At the rVV10 level, CB4Cl6O [No. 160] (remark: without LO-TO splitting) shows a top optical phonon of 2106 cm-1. At the SevenNet-0 (machine-learned potential) level, Hg2Cd4S3TeSe2 [No. 8] (ε_biax = -2.4% in the (001) plane) (remark: without LO-TO splitting) shows a top optical phonon of 270 cm-1. According to HISS, chalcopyrite FeAgSe2 [No. 122] (remark: without LO-TO splitting) has a top optical phonon of 261 cm-1. According to PET-OMat-S (machine-learned potential), Co2Zr2Ca [No. 139] (remark: without LO-TO splitting) has a top optical phonon of 242 cm-1. At the DFT-r2SCAN level, In3P2N [No. 44] (remark: without LO-TO splitting) shows a top optical phonon of 513 cm-1. According to DFT-PBEsol, NiCuScY [No. 216] (remark: without LO-TO splitting) has a top optical phonon of 213 cm-1. At the DFT-HSE06 level, GaAu2Zr3 [No. 123] (remark: without LO-TO splitting) shows a top optical phonon of 213 cm-1. At the DFT-PBEsol level, ordered HfAs0.5P0.5 [No. 160] (remark: without LO-TO splitting) shows a top optical phonon of 386 cm-1. According to DFT-PBEsol, Ba3CaSe4 [P4/mmm] (-1.5% uniaxial strain along [110]) (remark: without LO-TO splitting) has a top optical phonon of 187 cm-1. At the rVV10 level, ordered BiAsS0.5Te2.5 [No. 160] (at the lattice parameters of Bi2Sb2STe5) (remark: without LO-TO splitting) shows a top optical phonon of 188 cm-1. At the WC level, wurtzite magnesium telluride [No. 186] (ε_biax = -0.75% in the (0001) plane) (remark: without LO-TO splitting) shows a top optical phonon of 266 cm-1. At the DFT-PBEsol level, InAuTe4 [No. 12] (remark: without LO-TO splitting) shows a top optical phonon of 157 cm-1. At the DFT-HSE06 level, SnTi3 [No. 221] (remark: without LO-TO splitting) shows a top optical phonon of 259 cm-1. In the lab, CrSi2 (P6222) shows a highest zone-centre phonon of 456 cm⁻¹ (the highest Raman-active mode, at 295 K, by Raman spectroscopy, on a single crystal). At the DFT-HSE06 level, CrSi2 [I4/mmm] (remark: without LO-TO splitting) shows a top optical phonon of 524 cm-1. At the EAM (force field) level, MoW4Ta2 [No. 166] (uniaxial strain ε = -0.8% along [0001]) (remark: without LO-TO splitting) shows a top optical phonon of 219 cm-1. At the DFT-r2SCAN level, Cd3Pt [No. 12] (remark: without LO-TO splitting) shows a top optical phonon of 161 cm-1.